Calculations on Cs2AgBiBr6 (P4/mmm) with PBEsol yield an a-axis lattice constant of 5.613 Å, a c-axis length of 11.40 Å, a ρ_calc of 4.910 g/cm^3 and an average nearest-neighbor distance ⟨d_NN⟩ of 2.978 Å.
With PBEsol, we obtain for C₃Si₃Ta₅Ti (Cm) an a-axis lattice constant of 19.35 Å, a length of lattice vector b of 3.129 Å, a c-axis length of 5.532 Å, a ρ_calc of 10.91 g/cm^3, an average nearest-neighbor distance ⟨d_NN⟩ of 2.236 Å and a conventional unit cell angle β of 102.8 degrees.
Calculations on EuGa₂S₂Se₂ (Pm) ((001) in-plane biaxial strain of +1.5%) with PBE yield an a-axis lattice constant of 6.209 Å, a length of lattice vector b of 10.86 Å, a c-axis length of 6.199 Å, a ρ_calc of 4.711 g/cm^3, an average nearest-neighbor distance ⟨d_NN⟩ of 2.471 Å and a shortest Se nearest-neighbour distance of 2.419 Å.
In experiments on unstrained V2H (β1, tetragonal, I41/amd), a = 6.035 Å (neutron diffraction). Calculations on V2H (I41/amd) (-3% biaxial strain in the (001) plane) with r2SCAN yield an a-axis lattice constant of 5.678 Å, a c-axis length of 6.812 Å, a ρ_calc of 6.225 g/cm^3, an average nearest-neighbor distance ⟨d_NN⟩ of 1.826 Å, a shortest V nearest-neighbour distance of 1.826 Å and a d_max from V to its first coordination shell of 1.826 Å.
With PBEsol, we obtain for Sb₄Sc₂Zn₃ (P4̄3m) (P = 1 GPa) an a-axis lattice constant of 6.287 Å, a ρ_calc of 5.166 g/cm^3 and an average nearest-neighbor distance ⟨d_NN⟩ of 2.714 Å.
In experiments on LaPd2In (P63/mmc) at ambient pressure, a = 4.644, c = 9.354 Å (293 K, diffraction). With r2SCAN, we obtain for LaPd2In (P63/mmc) (at 2 GPa) an a-axis lattice constant of 4.641 Å, a c-axis length of 9.289 Å, a ρ_calc of 8.943 g/cm^3, an average nearest-neighbor distance ⟨d_NN⟩ of 2.847 Å, a shortest Pd nearest-neighbour distance of 2.778 Å and a d_max from Pd to its first coordination shell of 3.178 Å.
Measurements on FeO4W (P2/c) find a = 4.742, b = 5.716, c = 4.971 Å (single crystal, 300 K, single-crystal XRD, on the paper's own axes). Measurements on FeO4W (ferberite, P2/c) find a density of 7.45 g/cm³. Calculations on wolframite-type FeO₄W (without spin polarization) with PBE yield an a-axis lattice constant of 4.431 Å, a length of lattice vector b of 5.589 Å, a c-axis length of 4.944 Å, a ρ_calc of 8.239 g/cm^3 and an average nearest-neighbor distance ⟨d_NN⟩ of 1.911 Å.
With r2SCAN, we obtain for Co₃Ru₃TaW (P4mm) ((001) in-plane biaxial strain of +1.5%) an a-axis lattice constant of 3.798 Å, a c-axis length of 7.305 Å, a ρ_calc of 13.31 g/cm^3, an average nearest-neighbor distance ⟨d_NN⟩ of 2.596 Å, a shortest W nearest-neighbour distance of 2.605 Å and a d_max from W to its first coordination shell of 2.686 Å.